At the vdW-DF3-opt1 level, LiAgGa2Te4 (space group I-4) (+3.6% uniaxial strain along [110], other dimensions held) shows an energy relative to the unstrained structure of 6.412 meV atom⁻¹ and a uniaxial stress (+ tensile, − compressive) of 1.992 GPa.
At the HSE06 level, monoclinic Ir₂Ag₅ (space group C2/m) shows a calculated band-gap energy of 0.00 eV.
At the HSE06 level, tetragonal ScZrV₂Sb₂ (space group I4mm) shows a lowest Γ-point phonon frequency excluding acoustic modes (imaginary reported as negative) of 101.1 cm⁻¹.
According to PET-OMat-S (machine-learned potential), cubic Ti₂MoRu (space group Fm3̄m) has a V/N of 15.2 Å³/atom.
According to GGA-PBEsol, spinel zinc gallium oxide (space group Fd3̄m) ([111] axis strained uniaxially by -0.5%) has a lowest Γ-point phonon frequency excluding acoustic modes (imaginary reported as negative) of 126.7 cm⁻¹, a direction-averaged optical dielectric constant of 4.242, a long-wavelength index of refraction (isotropic average) of 2.060 and an optical birefringence (extraordinary minus ordinary) of -0.005. Experimentally, unstrained ZnGa2O4 (Fd-3m) has an electronic permittivity of 3.78 (single crystal, infrared ellipsometry). Experimentally, unstrained ZnGa2O4 (spinel, Fd-3m) has a refractive index of 2.074 (single crystal, at 300 nm, ellipsometry).
At the r2SCAN+D3(BJ) level, tetragonal SnNI (space group P4/nmm) shows an E_f of 0.14 eV/atom.
According to HSE06, MgSnO3 (space group P21/m) (-1.6% uniaxial strain along [010]) has an a-axis lattice constant of 5.419 Å, a cell parameter along the b axis of 3.184 Å, a lattice parameter c of 7.857 Å, a theoretical density of 4.908 g/cm³, an average distance from each atom to its closest neighbor of 1.994 Å and a minimum first-shell distance around Sn of 2.003 Å.
According to optB88-vdW, cubic YGa₃ (space group Pm3̄m) has a density of states within about 0.2 eV of the Fermi energy of 0.422 states/eV per atom and an average vF of 7.304 10⁵ m/s.
At the HSE06 level, trigonal PbAg₂S₂ (space group P3̄m1) shows a calculated band-gap energy of 1.09 eV.
At the r2SCAN-L level, tetragonal TaRhNiCu (space group I4̄m2) shows a V/N of 13.5 Å³/atom.
At the vdW-DF3-opt1 level, orthorhombic silicon ditelluride (SiTe₂) (space group Ibam) shows a V/N of 32.8 Å³/atom.
At the r²SCAN level, tetragonal CdZnSnSe₄ (space group I4̄) (-1% biaxial strain parallel to (001)) (remark: without LO-TO splitting) shows a highest Γ-point phonon frequency of 244 cm⁻¹.
At the rev-vdW-DF2 level, rhombohedral GaSb₃Se₄Te₂ (space group R3m) shows a density of states within about 0.2 eV of the Fermi energy of 0.095 states/eV per atom.
According to RPA@r2SCAN, cubic MgRh₃B (space group Pm3̄m) has an E_f of -0.37 eV/atom.
According to r²SCAN, rhombohedral Ba₂Mg₃In (space group R3̄m) has a lowest Γ-point phonon frequency excluding acoustic modes (imaginary reported as negative) of 74.62 cm⁻¹.
According to GGA-PBEsol, orthorhombic ZrMo₃CN₃ (space group Amm2) (remark: without LO-TO splitting) has a highest Γ-point phonon frequency of 696 cm⁻¹.
According to HSE06, tetragonal CeFeGe₃ (space group I4mm) has a V/N of 17.5 Å³/atom.
According to r²SCAN, Ta3HfC4 (space group Pmmm) (on the lattice of Ta3TiC4) has an EPC constant λ of 0.708 and an electronic mean free path ℓ at 300 K of 5.324 nm.
At the optB88-vdW level, Pb5SnS4Se2 (space group P-3m1) shows a calculated minimum direct energy gap of 0.274 eV.
At the r²SCAN level, tetragonal RbK₃Na₄S₄ (space group I4mm) shows an effective mass of electrons of 0.31 m_e.
According to r²SCAN, monoclinic In₂AlGaAs₂Sb₂ (space group Pm) (fixed In₂AlGaP₂Sb₂ cell) has an average distance from each atom to its closest neighbor of 2.532 Å and an As-site bond length averaged over the 4 nearest neighbours of 2.546 Å.
At the PET-OMAD-S (machine-learned potential) level, monoclinic barium sulphite (BaSO₃) (space group P2₁/m) shows an incompressibility of 51 GPa.
At the GGA-PBEsol level, tetragonal CaMg₃La₂ (space group P4/mmm) (fixed SrMg₃La₂ cell) shows a density of states within about 0.2 eV of the Fermi energy of 0.947 states/eV per atom, a direction-averaged Drude plasma frequency of 2.690 eV, an intraband plasma energy for polarisation parallel to the basal plane of 2.660 eV, an unscreened plasma frequency along c of 2.749 eV, an orientationally averaged ρλ figure of merit of 22.59 10⁻¹⁶ Ω m² and an in-plane ρ0 × λ (⊥ c) of 22.37 10⁻¹⁶ Ω m².
According to GGA-PBEsol, trigonal ordered Cd₀.₆₂₅Hg₀.₃₇₅S (space group P3m1) (-3% biaxial strain parallel to (0001)) has a calculated minimum direct energy gap of 0.181 eV.